Calculated properties

BiCuAg [I4mm, #107] by r2SCAN -> E_f 0.3 eV/atom
Sr2CAs2ClBr [Cm, #8], -0.5% uniaxial strain along [010] by PBEsol -> calculated minimum direct band gap 1.233 eV
cobalt digermanide (CoGe2) [I4/mcm, #140] by HSE06 -> DOS within ~0.4 eV of E_F 0.282 states/eV per atom
LiPtTi4 [P4/mmm, #123], -1.6% biaxial strain in the (110) plane by PBEsol (remark: without LO-TO splitting) -> highest Γ-point phonon frequency 409 cm-1
Cu2Mo [I4/mmm, #139] by PET-OMat-S (machine-learned potential) -> E_f 0.2 eV/atom
In6NP4As [R3, #146], -1% biaxial strain in the (0001) plane by r2SCAN (remark: doubtful: the gap is so narrow that the bands may be crossed or inverted) -> calculated minimum direct band gap 0.090 eV
Hg2MgTe3 [I-4m2, #119] by r2SCAN (remark: doubtful: two programs disagree under PBEsol) -> mean κ_lat (T = 300 K) 0.895 W/(m K), 300 K lattice thermal conductivity (LTC) transverse to the c axis 1.032 W/(m K), lattice thermal conductivity κ_L along c at 300 K 0.623 W/(m K), lattice thermal conductivity (κ_xx + κ_yy + κ_zz)/3 at 300 K with one isotope per element 0.903 W/(m K)
TaBa2NO3 [Cmcm, #63] by PBEsol -> E_f -2.6 eV/atom
CdAuCs2I [P4/nmm, #129], at 8 GPa by HSEsol+SOC -> volume 30 Å³/atom
Li2RbAs [R-3m, #166] by PBEsol+D3(BJ) -> electron band mass 0.18 mₑ
BiAlBa2O6 [Fm-3m, #225] by r2SCANh -> calculated bandgap 1.2 eV
SnNa2TeO6 [R3, #146], +2% uniaxial strain along [0001], other dimensions held by PBEsol -> static dielectric constant ε_0 8
HP3-silicon disulfide, +0.8% biaxial strain in the (110) plane by SOGGA11 -> volume 27 Å³/atom [experiment: unstrained SiS2 (I-42d): volume = 21.34 Å³/atom (diffraction)]
Pt2VS3Se3 [P3m1, #156] by r2SCAN+rVV10 -> lowest zone-centre optic mode frequency (negative when imaginary) -61.75 cm-1
η-manganese(II) nitride, +3% biaxial strain in the (001) plane, other dimensions held by r2SCAN+rVV10 -> magnetic moment 0.0 Bohr magnetons per atom
TiSiC2 [P-4m2, #115], +0.8% uniaxial strain along [100] by SCAN -> calculated minimum direct band gap 0.854 eV
TiNbN [P31m, #157] by vdW-DF-cx -> DOS within ~0.2 eV of E_F 0.464 states/eV per atom
Ta2NbHfGe2 [Cmcm, #63] by MACE-MPA-0 (machine-learned potential) (remark: doubtful: the cell and its end members may not have kept one structure) -> HfTaGe–NbTaGe mixing energy (I4/mmm endmembers as reference) -10.92 meV atom⁻¹
strontium carbide (SrC2) [C2/m, #12] by HSE06 -> volume 19 Å³/atom [experiment: SrC2 (I4/mmm): volume = 19.09 Å³/atom (diffraction)]
Co2IrNb [P4/mmm, #123], +0.8% biaxial strain in the (110) plane by r2SCAN+rVV10 -> DOS within ~0.2 eV of E_F 0.667 states/eV per atom, avg. Fermi velocity v_F 3.484 10⁵ m/s, E_strain 2.851 meV atom⁻¹, avg. in-plane stress (+ = tension) 4.472 GPa
Ca5SrO6 [C2/m, #12] by PBEsol -> volume 14 Å³/atom
cubic cadmium selenide [F-43m, #216] by LDA -> maximum phonon frequency at Γ (simulation cell) 192.4 cm-1, Poisson's ratio (Voigt–Reuss–Hill average) 0.371, polycrystalline longitudinal sound velocity 3.717 km s⁻¹, shear sound speed (polycrystalline) 1.685 km s⁻¹, Debye temperature (elastic) 187.8 K [experiment: CdSe (P63mc): Poisson's ratio = 0.37, longitudinal speed of sound = 3.86 km/s (single crystal, 300 K, piezoelectrically active mode), Debye temperature = 181 K; CdSe (hexagonal, class 6mm, P63mc): transverse speed of sound = 1540 m/s, or 1.54 km/s (piezoelectrically stiffened shear mode v4D)]
Mo5Nb2Ta [I4/mmm, #139], -0.5% biaxial strain in the (001) plane by HSE12+SOC -> calculated bandgap 0.0 eV
Zr2Hf2CN3 [Pmmm, #47] by PET-MAD-S 1.6 (machine-learned potential) -> arithmetic mean of the Voigt and Reuss shear moduli 148.0 GPa, polycrystalline Young's modulus (Hill) 360.8 GPa, Poisson's ratio (Voigt–Reuss–Hill average) 0.219, polycrystalline longitudinal sound velocity 6.364 km s⁻¹, shear sound speed (polycrystalline) 3.817 km s⁻¹, Debye temperature (elastic) 547.2 K